Formula & Symmetry & Case & Functional & Volume [A^3/atom] & experiment \\
\hline
Al$_2$CuPt & P4/mmm & - & DFT-r2SCAN & 13.8 & - \\
WC-type molybdenum mononitride & - & +1.6% (0001) biaxial strain & PET-MAD-S 1.6 (machine-learned potential) & 10.3 & unstrained MoN (P63mc): volume 10.01 Å³/atom (diffraction) \\
AlIn$_2$Cu$_3$O$_6$ & P-3m1 & - & MACE-MPA-0 (machine-learned potential) & 13.0 & - \\
ferroelectric orthorhombic zirconium(IV) oxide & - & -3.6% (100) biaxial strain & DFT-PBE & 11.0 & unstrained ZrO2 (Pca21): volume 11.28 Å³/atom (diffraction) \\
In3Ga2As5 & R3m & - & PET-OMat-S (machine-learned potential) & 27.4 & - \\
BiAlZn$_6$ & R-3m & - & PET-MAD-S 1.6 (machine-learned potential) & 17.8 & - \\
Mg$_2$GeSiN$_4$ & Pc & at a pressure of 10 GPa & SevenNet-0 (machine-learned potential) & 10.8 & - \\
SiGa & I-4m2 & - & DFT-r2SCAN & 16.8 & - \\
HfSnO4 & P4/mmm & - & DFT (LDA) & 10.6 & - \\
Al2Ga2SiO8 & C2/m & +1.6% uniaxial strain along [100] & DFT-PBEsol & 10.0 & - \\
ordered Cd$_{0.5}$Zn$_{0.5}$Te & P3m1 & uniaxially strained by -0.8% along [1-100] & bond-order (force field) & 30.6 & - \\
Sn3GeO8 & Pmm2 & - & DFT-PBEsol & 11.5 & - \\
PdIrSi$_2$ & Pmn2$_1$ & - & DFT-PBE & 14.7 & - \\
Fe3Co3Mg2C2 & P4mm & - & SevenNet-0 (machine-learned potential) & 10.9 & - \\
Al$_3$Ga$_2$As$_4$Sb & R3m & - & DFT-PBE & 24.9 & - \\
Ga$_5$Li$_{18}$Si$_3$ & P3m1 & - & PET-OMat-S (machine-learned potential) & 15.8 & - \\